Calculated properties

Within DFT-PBE, cubic triniobium tin is found to have a volume of 18.8 Å³/atom. In experiments on it, the volume is 18.64 Å³/atom (diffraction).